Calculations on silver incorporated on the bismuth sublattice (Ag_Bi) in rhombohedral BiFeO3 (R3c) (1 in 6) with r2SCAN meta-GGA yield an a of 5.550 Å, a unit-cell parameter c of 13.60 Å, an average distance from the dopant site to its 6 nearest neighbors of 2.529 Å and a relative change in volume per atom of -3.356 %.
With HSE06 hybrid DFT, we obtain for Cu1 La1 O3 (Ama2) an a of 5.409 Å, a b-axis length of 12.71 Å, a unit-cell parameter c of 4.027 Å, a ρ of 6.009 g/cm^3, an avg. NN distance rNN of 1.944 Å and a shortest nearest-neighbor distance of 1.796 Å.
With r2SCAN meta-GGA, we obtain for arsenic incorporated on the vanadium sublattice (As_V) in shcherbinaite (V2O5) (6.25% As) an a of 3.542 Å, a b-axis length of 11.47 Å, a unit-cell parameter c of 4.372 Å, an average distance from the dopant site to its 5 nearest neighbors of 1.795 Å and a relative change in volume per atom of -0.406 %.
With r2SCAN meta-GGA, we obtain for arsenic incorporated on the germanium sublattice (As_Ge) in Ge1 Rh2 Si1 Sr1 (I4mm) (1 in 5) an a of 4.143 Å, a unit-cell parameter c of 10.79 Å, an average distance from the dopant site to its 4 nearest neighbors of 2.474 Å and a relative change in volume per atom of 0.030 %.
Calculations on In1 Pt2 Y1 (P21/m) with r2SCAN meta-GGA yield an a of 5.680 Å, a b-axis length of 4.334 Å, a unit-cell parameter c of 6.985 Å, a ρ of 12.21 g/cm^3, an avg. NN distance rNN of 2.821 Å and a lattice parameter β (conventional cell) of 110.0 deg.
With r2SCAN meta-GGA, we obtain for oxygen incorporated on the nitrogen sublattice (O_N) (site 1 of 3) in In2 N6 Sc3 Y1 (C2) (1 in 18) an a of 5.668 Å, a b-axis length of 9.857 Å, a unit-cell parameter c of 5.629 Å, an average distance from the dopant site to its 6 nearest neighbors of 2.370 Å and a relative change in volume per atom of -0.060 %.
Calculations on sodium incorporated on the iridium sublattice (Na_Ir) in L12 NbIr3 (1 in 24) with r2SCAN meta-GGA yield an a of 3.908 Å, an average distance from the dopant site to its 12 nearest neighbors of 2.802 Å and a relative change in volume per atom of 0.633 %.
Calculations on TaRuCoGa (F-43m) with r2SCAN meta-GGA yield an a of 6.060 Å.
Calculations on BaPdZnAl (R3m) with r2SCAN meta-GGA yield an a of 4.387 Å and a unit-cell parameter c of 17.91 Å.
Measurements on Ta2C (P-3m1) find a = 3.1, c = 4.94 Å (CdI2 type (C6)). Calculations on alpha-Ta2C (P-3m1) with r2SCAN meta-GGA yield an a of 3.109 Å and a unit-cell parameter c of 4.944 Å.
In the lab, Co2 Ga1 V1 (Fm-3m) shows a = 5.779 Å. Calculations on Co2 Ga1 V1 (Fm-3m) with DFT (PBEsol) yield an a of 5.684 Å.
Experiment gives ScNiGa2 (Cmcm) a = 4.037, b = 9.552, c = 6.467 Å (diffraction, on the paper's own axes). With r2SCAN meta-GGA, we obtain for ScNiGa2 (Cmcm) an a of 4.010 Å, a b-axis length of 9.517 Å, a unit-cell parameter c of 6.412 Å, a ρ of 6.598 g/cm^3, an avg. NN distance rNN of 2.490 Å and an average bond length from Sc to its 13 closest atoms of 2.952 Å.
Calculations on Al1 B1 Ta1 (Cmcm) with r2SCAN meta-GGA yield an a of 3.313 Å, a b-axis length of 14.57 Å, a unit-cell parameter c of 3.093 Å, a ρ of 9.734 g/cm^3, an avg. NN distance rNN of 2.226 Å and a shortest nearest-neighbor distance of 1.795 Å.
Calculations on Cd1 Cl3 K1 (Imma) with DFT (PBEsol) yield an a of 7.199 Å, a b-axis length of 10.05 Å and a unit-cell parameter c of 7.272 Å.
With r2SCAN meta-GGA, we obtain for Al1 Ga1 In1 P3 (Pmm2) an a of 3.955 Å, a b-axis length of 3.958 Å, a unit-cell parameter c of 16.87 Å, a ρ of 3.828 g/cm^3, an avg. NN distance rNN of 2.403 Å and an average bond length from P to its 4 closest atoms of 2.429 Å.
With r2SCAN meta-GGA, we obtain for mercury incorporated on the indium sublattice (Hg_In) in chalcopyrite AgInSe2 (I-42d) (1 in 10) an a of 6.132 Å, a unit-cell parameter c of 11.92 Å, an average distance from the dopant site to its 4 nearest neighbors of 2.662 Å and a relative change in volume per atom of -0.219 %.
With DFT (PBEsol), we obtain for CmO (Fm-3m) (remark: not the ground state) an a of 4.887 Å, a ρ of 14.97 g/cm^3, an avg. NN distance rNN of 2.443 Å and an average distance from Cm to its 6 nearest neighbors of 2.443 Å.
Calculations on Ta3 Te2 (I4/mmm) with r2SCAN+D3(BJ) yield an a of 3.475 Å, a unit-cell parameter c of 18.41 Å, a ρ of 11.92 g/cm^3, an avg. NN distance rNN of 2.878 Å and an average bond length from Te to its 5 closest atoms of 2.916 Å.
With HSE06 hybrid DFT, we obtain for hafnium incorporated on the magnesium sublattice (Hf_Mg) in zincblende MgTe (1 in 16) an a of 6.477 Å, an average distance from the dopant site to its 4 nearest neighbors of 2.853 Å and a relative change in volume per atom of 0.636 %.
Calculations on gallium incorporated on the antimony sublattice (Ga_Sb) (next to 3 Ni, 1 Rh and 6 Ti) in Ni1 Rh1 Sb2 Ti2 (R3m) (1 in 8) with r2SCAN meta-GGA yield an a of 4.221 Å, a unit-cell parameter c of 20.83 Å, an average distance from the dopant site to its 10 nearest neighbors of 2.756 Å and a relative change in volume per atom of -1.513 %.
With r2SCAN meta-GGA, we obtain for Zn substituting for Al (14-fold site) in IrCuAl2 (Cmme) (1 in 24) an a of 5.078 Å, a b-axis length of 8.061 Å, a unit-cell parameter c of 5.192 Å, an average distance from the dopant site to its 14 nearest neighbors of 2.761 Å and a relative change in volume per atom of -0.031 %.
Calculations on Ta7Cu6 (R-3m) with r2SCAN meta-GGA yield an a of 4.958 Å and a unit-cell parameter c of 27.29 Å.
Calculations on HfPd8Al2 (Immm) with r2SCAN meta-GGA yield an a of 4.024 Å, a b-axis length of 6.876 Å, a unit-cell parameter c of 12.25 Å, a ρ of 10.62 g/cm^3, an avg. NN distance rNN of 2.606 Å and a shortest nearest-neighbor distance of 2.531 Å.
With r2SCAN meta-GGA, we obtain for GaAl3P4 (Amm2) an a of 3.867 Å, a b-axis length of 7.733 Å and a unit-cell parameter c of 10.93 Å.
With DFT (PBEsol), we obtain for Co2 Y2 Zn1 (P4/mbm) an a of 6.687 Å and a unit-cell parameter c of 3.949 Å.
With r2SCAN meta-GGA, we obtain for phosphorus incorporated on the nitrogen sublattice (P_N) (site 3 of 8) in ordered TaW0.5Mo2.5N4 (P3m1) (4.17% P) an a of 2.878 Å, a unit-cell parameter c of 23.16 Å, an average distance from the dopant site to its 6 nearest neighbors of 2.326 Å and a relative change in volume per atom of 1.972 %.
With DFT (PBEsol), we obtain for selenium incorporated on the oxygen sublattice (Se_O) (site 2 of 3) in Cd2 O5 U1 (C2/c) (1 in 20) an a of 11.56 Å, a b-axis length of 5.590 Å, a unit-cell parameter c of 7.959 Å, an average distance from the dopant site to its 3 nearest neighbors of 2.628 Å and a relative change in volume per atom of 2.731 %.
Calculations on Ca1 Sc1 Se2 (P4/mmm) with r2SCAN meta-GGA yield an a of 4.014 Å and a unit-cell parameter c of 5.676 Å.
Calculations on sulfur incorporated on the oxygen sublattice (S_O) (site 2 of 4) in Ge1 Na4 O4 (P-1) (1 in 16) with r2SCAN meta-GGA yield an a of 5.664 Å, a b-axis length of 5.811 Å, a unit-cell parameter c of 8.735 Å, a mean separation between the doped site and its nearest neighbour (NN) of 2.200 Å and a relative change in volume per atom of 4.239 %.
With r2SCAN meta-GGA, we obtain for Al1 Cu1 Ni1 Zr1 (P-3m1) an a of 4.140 Å and a unit-cell parameter c of 8.021 Å.
With r2SCAN meta-GGA, we obtain for In2AsSb (Cm) an a of 7.758 Å, a b-axis length of 4.479 Å and a unit-cell parameter c of 29.41 Å.
With r2SCAN meta-GGA, we obtain for boron incorporated on the carbon sublattice (B_C) in Ag1 C1 Ca2 Ni1 (P4/mmm) (1 in 6) an a of 5.171 Å, a unit-cell parameter c of 3.619 Å, an average distance from the dopant site to its 2 nearest neighbors of 1.882 Å and a relative change in volume per atom of 1.385 %.